Calculated properties

With MACE-MPA-0 (machine-learned potential), we obtain for ScAuGe [F-43m] a cell volume per atom of 20.6 Å³/atom. In experiments on ScAuGe (P63mc), the volume is 18.34 Å³/atom (diffraction).
With PBEsol, we obtain for PdIn2 [I4/mcm] (+0.8% biaxial strain in the (100) plane) a cell volume per atom of 20.2 Å³/atom.
With r2SCAN+SOC, we obtain for tantalum niobium sulfide (TaNb5S6) [#162] (+2% biaxial strain parallel to (0001)) a cell volume per atom of 15.9 Å³/atom.
Calculations on Ca2CuO2Br [#166] with PBEsol yield a cell volume per atom of 18.7 Å³/atom.